First-principles data

| Compound | Space group | Case | Functional | Remark | Result | expt. |
|---|---|---|---|---|---|---|
| Mg3Zn3S2Se4 | P3m1 | at p = 1 GPa | DFT (PBEsol) | - | hole effective mass m_h* harmonically averaged over directions 0.397 m0 | - |
| C34H44 | P-1 | - | r2SCAN+D3(BJ) | doubtful: the cell isn't fully relaxed | hole effective mass m_h* harmonically averaged over directions 7.080 m0 | - |
| C2Br3N | P21/c | at 1.5 GPa | r2SCAN+D3(BJ)-ATM | doubtful | hole effective mass m_h* harmonically averaged over directions 2.637 m0 | - |
| InGaAl8As4P6 | Pm | -0.75% biaxial strain in the (001) plane | GLLB-SC | - | hole effective mass m_h* harmonically averaged over directions 0.333 m0 | - |
| Cs2TiCl2Br4 | I4/mmm | - | v2-sregTM | doubtful | hole effective mass m_h* harmonically averaged over directions 1.258 m0 | - |
| Mg2AgAlTe4 | I-42m | ε_biax = -1.5% in the (100) plane, all other strains zero | vdW-DF-cx | - | hole effective mass m_h* harmonically averaged over directions 0.419 m0 | - |
| Na2Nb2Se3S | P3m1 | - | r2SCAN meta-GGA | - | hole effective mass m_h* harmonically averaged over directions 0.686 m0; modulus of rigidity (Hill average) 47.41 GPa; VRH-averaged elastic modulus E 116.8 GPa; elastic modulus C11 149.4 GPa; elastic modulus C12 45.18 GPa | - |
| Ca2Ta2O7 | Fd-3m | -2% biaxial strain in the (001) plane | r2SCAN meta-GGA | - | hole effective mass m_h* harmonically averaged over directions 1.670 m0; E_strain 11.23 meV atom⁻¹; average in-plane normal stress (+ tensile, − compressive) -6.782 GPa | - |
| MgHg2Zn3Se6 | Pmm2 | - | r2SCAN meta-GGA | - | hole effective mass m_h* harmonically averaged over directions 0.234 m0; median photon energy hν for optical transitions 5.080 eV | - |
| GeTe2 | P41212 | - | PBEsol+D3(BJ) | - | hole effective mass m_h* harmonically averaged over directions 0.410 m0 | - |
| CaPdO3 | P63mc | cell parameters taken from CaNiO3 | DFT (PBEsol) | doubtful | hole effective mass m_h* harmonically averaged over directions 2.201 m0 | - |
| HgMg4S2Te3 | R3m | - | r2SCAN meta-GGA | - | hole effective mass m_h* harmonically averaged over directions 0.282 m0 | - |
| high-pressure clinoenstatite (MgSiO3) | C2/c | - | WC | doubtful | hole effective mass m_h* harmonically averaged over directions 2.540 m0 | - |
| Ga3Al2P4As | R3m | ε_biax = +1.5% in the (0001) plane, all other strains zero | DFT (PBEsol) | - | hole effective mass m_h* harmonically averaged over directions 0.223 m0; E_strain 5.578 meV atom⁻¹; average in-plane normal stress (+ tensile, − compressive) 2.905 GPa | - |
| Bi2O2Se | I4/mmm | uniaxial strain ε = +0.75% along [100] | r2SCAN meta-GGA | - | hole effective mass m_h* harmonically averaged over directions 0.511 m0; E_strain 0.432 meV atom⁻¹; uniaxial stress (tension positive) 0.976 GPa | unstrained Bi2O2Se (I4/mmm): hole mass 0.3 m_e (single crystal, transverse, ARPES) |
| BaSrHgP2 | Cmc21 | - | r2SCAN meta-GGA | - | hole effective mass m_h* harmonically averaged over directions 0.298 m0 | - |
| C2H12B2N2 | P21/c | - | rVV10 | - | hole effective mass m_h* harmonically averaged over directions 1.989 m0 | - |
| Mg3Zn3S4Se2 | P3m1 | uniaxial strain ε = -1% along [1-100] | DFT (PBEsol) | - | hole effective mass m_h* harmonically averaged over directions 0.444 m0; E_strain 0.487 meV atom⁻¹; uniaxial stress (tension positive) -0.632 GPa | - |
| ScCa2TaO6 | P4/mmm | - | r2SCAN meta-GGA | doubtful | hole effective mass m_h* harmonically averaged over directions 1.385 m0 | - |
| C17H15NO4 | P1 | - | r2SCAN+D3(BJ) | doubtful | hole effective mass m_h* harmonically averaged over directions 5.618 m0 | - |
| C2H6Hg | P21/c | - | r2SCAN+D3(BJ)-ATM+SOC | doubtful | hole effective mass m_h* harmonically averaged over directions 2.311 m0 | - |
| Cs3Rb2CuBiSb | R3m | at p = 6 GPa | GLLB-SC | - | hole effective mass m_h* harmonically averaged over directions 1.071 m0 | - |
| C6H4BCl3N2Se | C2/m | - | r2SCAN+rVV10 | doubtful | hole effective mass m_h* harmonically averaged over directions 2.288 m0 | - |
| NaLiZnTe2 | P3m1 | - | r2SCAN meta-GGA | - | hole effective mass m_h* harmonically averaged over directions 0.461 m0 | - |